First-principles data

compound	space group	system	method	remark	result	measured
Mo	-	-	GGA-PBE	-	elastic constant C44 102.6 GPa; Poisson's ratio (Hill average) 0.299; longitudinal speed of sound in a polycrystal 6.450 km/s; transverse speed of sound in a polycrystal 3.454 km/s; elastic Debye temperature 458.0 K	C44 108.9 GPa (298 K, ultrasonic pulse superposition), Poisson's ratio 0.31 (polycrystal, 295 K), longitudinal speed of sound 6.29 km/s (293 K), transverse speed of sound 3505 m/s (293 K), Debye temperature 380 K (approximate value)
ordered Sc0.5Al1.5YN3	P3m1	-	MACE-MPA-0 (machine-learned potential)	-	volume 14 Å³ per atom	-
AlInCu	Amm2	+1.5% uniaxial strain along [100], other dimensions held	GGA-PBE	-	mean distance to the nearest neighbour 2.677 Å; shortest distance from Cu to its first shell of neighbours 2.569 Å; longest distance from Cu to its first shell of neighbours 2.846 Å	-
NbV2N3	P-6m2	-	GGA-PBE	doubtful	density of states within about 0.2 eV of the Fermi level 0.164 states/eV per atom	-
Ca3GeAs	Pm-3m	-	GGA-PBE	-	volume 33 Å³ per atom	-
VTaS5	I4mm	at 3 GPa	PET-OMat-S (machine-learned potential)	-	volume 30 Å³ per atom	-
SrPbBiTaO6	Amm2	Amm2 order with 0% unlike pairs	GGA-PBEsol	-	formation energy -2.1 eV per atom	-
MnCoTe2	P-3m1	-	WC	-	density of states within about 0.2 eV of the Fermi level 0.774 states/eV per atom; mean Fermi velocity 3.214 10⁵ m/s; spin polarisation near the Fermi level -6.48 %; largest spin moment on one atom 3.113 μB	-
Ga2InB3As6	P3m1	-	rev-vdW-DF2	-	volume 17 Å³ per atom	-
BiNbO2	R-3m	-	GGA-PBEsol	-	density 7.808 g/cm³; mean distance to the nearest neighbour 2.339 Å; lattice constant a 3.100 Å; lattice constant c 25.59 Å; mean distance from the Bi site to its 6 nearest neighbours 3.100 Å	-
half-Heusler SnPdZr	-	+1.5% biaxial strain in the (111) plane	GGA-PBE	-	lattice constant a 6.432 Å; density 7.901 g/cm³; mean distance to the nearest neighbour 2.751 Å; shortest distance from Sn to its first shell of neighbours 2.758 Å; longest distance from Sn to its first shell of neighbours 2.794 Å; strain normal to the (111) plane -1.101 %	unstrained SnPdZr (AgAsMg type, F-43m): density 8.32 g/cm³ (powder, X-ray density); unstrained SnPdZr (F-43m): a = 6.321 Å (diffraction)
CoNi3SiPb3	Pm	-	MACE-MPA-0 (machine-learned potential)	doubtful: it relaxed to a cell whose proportions differ from the given one's by over 8%	lowest optical phonon at the zone centre (negative if imaginary) 43.99 cm⁻¹	-
NbCuO3	R-3c	-	GGA-PBE	-	highest zone-centre vibration of the computed cell 756.2 cm⁻¹	-
ordered Ge0.75Si0.25	P3m1	-	r²SCAN	-	volume 22 Å³ per atom	-
ordered In0.5Ga0.5As0.75Sb0.25	Pm	-	PET-MAD-S 1.6 (machine-learned potential)	-	bulk modulus 54 GPa	-
MgCd3S3Se	Pm	-	GGA-PBE	-	mean electron effective mass 0.15 electron masses	-
PbSn3Ge4Si4	Cm	-1% uniaxial strain along [010]	GGA-PBEsol	-	density of states within about 0.4 eV of the Fermi level 0.071 states/eV per atom; energy relative to the unstrained cell 0.823 meV/atom; uniaxial stress, positive in tension -0.970 GPa	-
MnLi2N2	P-3m1	-	GGA-PBEsol	-	lattice constant a 2.981 Å; lattice constant c 5.329 Å; density 3.921 g/cm³; mean distance to the nearest neighbour 1.934 Å	-
Al2PAs	P213	-	GGA-PBE	-	lowest optical phonon at the zone centre (negative if imaginary) 92.75 cm⁻¹; birefringence (extraordinary less ordinary index) 0.000	-
Zn5SSe2Te2	Imm2	-2.4% uniaxial strain along [100]	GGA-PBEsol	-	volume 24 Å³ per atom	-
beta-PbF2	-	+1.2% biaxial strain in the (001) plane	GGA-PBE	-	volume 18 Å³ per atom	unstrained PbF2 (Fm-3m): volume 17.46 Å³/atom (diffraction)
In6PAs5	P3m1	+2.4% biaxial strain in the (0001) plane	GFN1-xTB (tight binding)	without LO-TO splitting	highest zone-center phonon frequency 330 cm⁻¹	-
LiSbTi2S6	R3	+0.75% uniaxial strain along [0001]	PBE0	-	calculated band gap 1.7 eV	-
NbTiCSi	R3m	at 2.5 GPa	GGA-PBE	-	change in volume -1.415 %	-
La2AgCuSb4	P-4m2	-	GGA-PBEsol	-	volume 26 Å³ per atom	-
calcite-type InBO3	R-3c	-4.5% biaxial strain in the (10-10) plane, other dimensions held	GGA-PBEsol	-	calculated smallest direct gap 4.092 eV	-
NbPb2ScO6	Amm2	+2% biaxial strain in the (001) plane, other dimensions held	MACE-MPA-0 (machine-learned potential)	-	energy relative to the unstrained cell 9.314 meV/atom; mean in-plane stress, positive in tension 4.876 GPa	-
La2Co9Al16	Immm	-	GGA-PBE	-	formation energy -0.5 eV per atom	-
ordered Hf0.6Zr0.4N	R-3m	-1% biaxial strain in the (0001) plane	GGA-PBE	-	volume 12 Å³ per atom	-
RuB2-type OsB2	-	-	r²SCAN	-	longest distance from B to its first shell of neighbours 1.906 Å	-
wurtzite AlP	P63mc	-	DFT-LDA	-	density 2.401 g/cm³; mean distance to the nearest neighbour 2.350 Å; lattice constant a 3.833 Å; lattice constant c 6.298 Å; mean distance from the P site to its 4 nearest neighbours 2.352 Å	AlP (cubic, F-43m): density 2.4 g/cm³ (300 K)
Chevrel phase InMo6S8	-	-0.75% biaxial strain in the (0001) plane	GGA-PBEsol	-	energy relative to the unstrained cell 0.576 meV/atom; mean in-plane stress, positive in tension -0.621 GPa	-